Calculated properties

Task: estimate the SOGGA result for Cs2MnCdBr6 (No. 164) ((1,1) superlattice).
Answer: net magnetization 0.5 μ_B/atom

Q: What does HSE give for FeAuGa2 (No. 51)?
A: The net magnetization is 0.6 μ_B/atom.

Task: estimate the r²SCAN result for HfFeIr2Co2AlGa (Pm) (2 + 2 superlattice).
Answer: net magnetization 0.8 μ_B/atom

Task: estimate the r²SCAN result for Cu2CrSbTe4 (No. 166) ((2,2) superlattice).
Answer: net magnetization 0.4 μ_B/atom

Q: What does PBEsol+SOC give for Co4PdPtNi6 (No. 156) ((1,1) superlattice)?
A: The net magnetization is 0.9 μ_B/atom.

Q: What does r²SCAN give for CoNiSi2 (No. 11) ((4,4) superlattice)?
A: The net magnetization is 0.1 μ_B/atom.

Task: estimate the GGA-PBEsol result for CdNiSn2N4 (I-4) (1 + 1 superlattice).
Answer: net magnetization 0.3 μ_B/atom

Task: estimate the HSE result for MnPtSe2S2 (No. 10) ((4,4) superlattice).
Answer: net magnetization 0.5 μ_B/atom

Q: What does GGA-PBEsol give for Ti2TaWMo2Co2 (No. 25) ((2,2) superlattice)?
A: The net magnetization is 0.2 μ_B/atom.

Task: estimate the SCAN+rVV10 result for MnFeCo6Ga4 (No. 65) ((1,1) superlattice).
Answer: net magnetization 1.0 μ_B/atom

Q: What does GGA-PBEsol give for CrMoB3 (No. 12) ((2,2) superlattice)?
A: The net magnetization is 0.1 μ_B/atom.

Task: estimate the HISS result for Sc3Ru2Fe (No. 65).
Answer: net magnetization 0.3 μ_B/atom

Q: What does optPBE-vdW give for TiCoNiAl2 (No. 7) ((2,2) superlattice)?
A: The net magnetization is 0.1 μ_B/atom.

Q: What does r²SCAN give for rutile VO2?
A: The net magnetization is 0.3 μ_B/atom.

Task: estimate the HSE result for TiVMo2Se4Te4 (No. 156) ((2,2) superlattice).
Answer: net magnetization 0.1 μ_B/atom

Q: What does r²SCAN give for MnCu4ZnInGa (No. 123) ((1,1) superlattice)?
A: The net magnetization is 0.5 μ_B/atom.

Q: What does SCAN give for FeCoNi2 (No. 25)?
A: The net magnetization is 1.5 μ_B/atom.

Task: estimate the HSE result for Mo2Ni3Pt3 (No. 166) ((1,1) superlattice) (remark: doubtful).
Answer: net magnetization 0.8 μ_B/atom

Task: estimate the r²SCAN result for Mn5Fe (No. 65) (remark: doubtful: the run may have ended in a false, metastable or unconverged electronic or spin state).
Answer: net magnetization 1.3 μ_B/atom

Task: estimate the GGA-PBEsol result for AgNi (No. 65).
Answer: net magnetization 0.2 μ_B/atom

Q: What does GGA-PBEsol give for MnIr2Co (No. 123)?
A: The net magnetization is 0.5 μ_B/atom.

Task: estimate the GGA-PBEsol result for EuLiTeH (P4/nmm).
Answer: net magnetization 1.8 μ_B/atom

Task: estimate the rev-vdW-DF2 result for NbVTe4 (P-3m1) (4 + 4 superlattice).
Answer: net magnetization 0.1 μ_B/atom

Q: What does GGA-PBEsol give for FeNiCo6Al4 (Pmmm) (1 + 1 superlattice)?
A: The net magnetization is 0.6 μ_B/atom.

Q: What does r²SCAN give for VMoMnGe (F-43m) (remark: not the ground state; doubtful)?
A: The net magnetization is 0.5 μ_B/atom.

Q: What does HSE give for a freestanding sheet of Mn2Ga2Se5 (two monolayers in the same orientation, selenium above gallium)?
A: The net magnetization is 1.1 μ_B/atom.

Q: What does BEEF-vdW give for NbTaCo3Ir (R3m)?
A: The net magnetization is 0.5 μ_B/atom.

Q: What does r²SCAN give for Ru3Co2Ni (No. 156)?
A: The net magnetization is 0.7 μ_B/atom.

Q: What does HSE give for IrCo3 (No. 44)?
A: The net magnetization is 1.7 μ_B/atom.

Q: What does HSE give for BaSrEuBi2 (No. 10) ((1,1) superlattice)?
A: The net magnetization is 1.4 μ_B/atom.

Q: What does TM give for VFe (Pm-3m)?
A: The net magnetization is 0.4 μ_B/atom.
Measurements on it find a net moment of 0.41 μB/atom (roughly).

Q: What does HSE give for TiWSi2O8 (No. 44) ((1,1) superlattice)?
A: The net magnetization is 0.0 μ_B/atom.